DFT results

LDA predicts that the point defect W_Mo in MoGe₂ [Pnma, #62] (x_W = 25%) has a density of states within about 0.4 eV of the Fermi level of 0.147 states/eV per atom.
RPBE predicts that a GeSiCSn(112̄0) slab [P3m1, #156] (3.7 Å thick) (remark: doubtful: it includes the strain energy of another functional's geometry) has a surface energy of 0.61 J/m2.
PBE gives a hexagonal GdH₃O₃(0001) slab (3.6 Å thick) a largest spin moment on one atom of 6.777 μB.
TPSS predicts that Cd₄SrBaAs₄ [P3̄m1, #164] has a calculated widest gap near the Fermi level of 0.265 eV and a calculated gap between filled and empty levels of 0.265 eV.
PBE gives NbTiC₂ [R3̄m, #166] a lattice constant a of 3.122 Å, a lattice constant c of 15.26 Å, a density of 6.373 g/cm³, a mean distance to the nearest neighbour of 2.198 Å and a shortest distance between two atoms of 2.190 Å.
rigid-ion Morse (force field) gives a SnTiO₄(010) slab [Cmmm, #65] (10.0 Å thick) a surface energy of 1.85 J/m2.
PET-OMAD-S (machine-learned potential) gives SnCs₄Te₄ [P4̄3m, #215] a formation energy of -0.82 eV/atom.
r2SCAN predicts that Cd substituting for Zn in hcp Zn [P63/mmc] (1 in 36) has a lattice constant a of 2.718 Å, a lattice constant c of 4.470 Å and a mean distance from the doped site to its 12 nearest neighbours of 2.782 Å.
PBEsol gives Ga substituting for Si (site 2 of 5) in Si5GeN8 [Cc] (1 in 10) (remark: doubtful) a net spin moment of the cell of 0.499 μB and a largest spin moment on one atom of 0.124 μB.
PBE+D3(BJ) gives the point defect B_Ge (site 1 of 2) in ordered Ge₁.₅Si₁.₅N₄ [C2, #5] (on 1 of 6 sublattice sites) a net spin moment of the cell of 1 μB and a largest spin moment on one atom of 0.117 μB.
PBE predicts that an AlBAsSb(112̄0) slab [R3m, #160] (5.8 Å thick) has a mean distance to the nearest neighbour of 2.214 Å, a distance between the film's outermost nuclei of 4.508 Å and a shortest distance between two atoms of 2.031 Å.
r2SCAN predicts that TiSi2-type Al₂Ru has a lattice constant a of 4.705 Å, a lattice constant b of 7.978 Å and a lattice constant c of 8.783 Å. Experiment gives it a = 4.715 Å (on the paper's own axes).
PBE+D3 predicts that the neutral point defect B_Ga in Al₂GaBN₄ [Fmm2, #42] (vs. pure elements, 32 atoms/cell) (remark: doubtful: it includes the strain energy of another functional's geometry) has a formation energy of -0.32 eV.
rev-vdW-DF2 gives a sheet of α-TiCl3 [R-3] (2 layers) a work function of 5.37 eV.
PBE+D3(BJ) gives PtHfSSe₃ [Cm, #8] a bulk modulus of 44 GPa.
r2SCAN predicts that Cd substituting for In in InGa2AsSb2 [I-4m2] (1 in 5) has a lattice constant a of 4.296 Å, a lattice constant c of 18.58 Å, a mean distance from the doped site to its 4 nearest neighbours of 2.752 Å and a change in volume per atom of -0.379 %.
PET-OMAD-S (machine-learned potential) gives Ga₂NP [R3m, #160] a volume of 15.5 Å³/atom.
HSE06 gives 2H delafossite AlCuO₂ a calculated band gap of 3.28 eV.
PBE gives an orthorhombic NiTiSi(100) slab (9.1 Å thick) (remark: doubtful: it includes the strain energy of another functional's geometry) a surface energy of 2.71 J/m2.
vdW-DF-cx gives the neutral point defect V_C (site 1 of 5) in SiC [P3m1, #156] (Si-rich limit, 40-atom supercell) (remark: doubtful: it includes the strain energy of another functional's geometry) a formation energy of 3.59 eV.
r2SCAN+D4 predicts that a hexagonal LaCl₃(0001) slab (8.6 Å thick) has an electron affinity of 2.89 eV.
PBE predicts that NiRuHf₂ [P4/mmm, #123] has a volume of 16.6 Å³/atom.
PBEsol predicts that the point defect P_Si (next to 4 Mo, 5 Si and 1 W) in Mo₂WSi₆ [C222, #21] (on 1 of 24 sublattice sites) has a substitution energy of 1.05 eV.
PBE gives a nanosheet of NbTaPdSe₆ [Cm, #8] (thickness of 2 layers) a work function of 5.22 eV.
PBEsol predicts that a neutral In-on-Si antisite in In2SiS [R3m] (28-atom cell, from the pure elements) (remark: doubtful: it includes the strain energy of another functional's geometry) has a formation energy of 0.81 eV.
r2SCAN predicts that the point defect As_Si (next to 6 Co and 3 Pd) in PdCoSi [P6̄2m, #189] (on 1 of 9 sublattice sites) (remark: doubtful) has a net spin moment of the cell of 8.974 μB.
PBEsol gives a Zr₂SrBaO₆(100) slab [I4̄2m, #121] (8.7 Å thick) a calculated band gap of 3.59 eV.
HSEsol predicts that a nanosheet of ordered In₀.₅Ga₀.₅Se [P6₃mc, #186] (thickness of 3 layers) has a calculated smallest direct gap of 1.532 eV.
PBE predicts that a GaInNSb(112̄0) slab [P3m1, #156] (7.7 Å thick) (remark: doubtful: it includes the strain energy of another functional's geometry) has a surface energy of 0.15 J/m2.
SCAN gives the neutral point defect V_Au (11-fold site) in Li₄Au₂SiSn [R3m, #160] (supercell of 32 atoms) a density of states within about 0.4 eV of the Fermi level of 0.254 states/eV per atom.
LDA predicts that the neutral point defect V_Pt in PtNiF₆ [R3̄, #148] (vs. pure elements, 32 atoms/cell) has a formation energy of 4.90 eV.
r2SCAN gives the neutral point defect V_H (site 2 of 2) in NaH₂As₃O₉ [P1̄, #2] (supercell of 30 atoms) a net spin moment of the cell of 1 μB and a largest spin moment on one atom of 0.568 μB.